Computed values

Crystal, Space group, System, Method, Cell volume per atom [Å³/atom], experiment
Hf2N2Se, "Immm, orthorhombic", -, HSE06, 17.5, -
copper osmium oxide Cu3Os4O12, "C2/m, monoclinic", -, r2SCAN+U, 12.6, -
ZrO(CO3), "P21/m, monoclinic", -, r2SCAN+rVV10, 12.0, -
Sc2IrO6, P-31m, -, r2SCAN, 11.2, -
WSeF2, P31m, -, r2SCAN+U+rVV10, 17.9, -
bismuth nickel oxide BiNi3O6, "Pnma, orthorhombic", -, r2SCAN+U+rVV10, 10.4, -
W3Al, Pm-3n, -, r2SCAN, 15.3, -
titanium silicide Ti5Si3, "I4/mcm, tetragonal", -, r2SCAN, 15.2, Ti5Si3 (P63/mcm): volume 15.57 Å³/atom (diffraction)
copper palladium telluride Cu4Pd5Te8, "R3m, rhombohedral", NM calculation, r2SCAN+rVV10, 21.3, -
AgCu2AsO4, "C2/c, monoclinic", -, r2SCAN+rVV10, 12.5, -
Bi2SbTe5, "C2/m, monoclinic", -, r2SCAN+rVV10, 34.3, -
MgNi2H3, Cmce, -, r2SCANh, 7.5, -